First-principles data

Q: What does PBE give for ordered Ge₀.₂₅Si₀.₇₅O₂ [C2, no. 5] (-0.75% biaxial strain parallel to (001))?
A: The V/N is 15.1 Å³/atom.

Task: estimate the AM05 result for Nb3Sb [Pm-3n] (-2.4% biaxial strain in the (001) plane).
Answer: V/N 17.5 Å³/atom
Measurements on unstrained Nb3Sb (Pm-3n) find a volume of 18.19 Å³/atom (diffraction).

Task: estimate the PBE result for Al₃Ga₃P₅As [Pmm2, no. 25] (uniaxial strain ∥ [100]: -0.5%).
Answer: V/N 21.2 Å³/atom

Q: What does optB88-vdW give for 2H-WTe₂ [P6₃/mmc, no. 194]?
A: The V/N is 26.8 Å³/atom.

Q: What does MACE-MPA-0 (machine-learned potential) give for TaSi [P6₃/mmc, no. 194]?
A: The V/N is 20.9 Å³/atom.

Task: estimate the PBEsol result for CePd2Si2 [I4/mmm].
Answer: V/N 17.1 Å³/atom

Q: What does PBE+D3(BJ) give for GeSc2Se2Te2 [R-3m] (at 4 GPa)?
A: The V/N is 24.3 Å³/atom.

Task: estimate the r²SCAN result for PtFeB [Fmmm, no. 69].
Answer: V/N 11.1 Å³/atom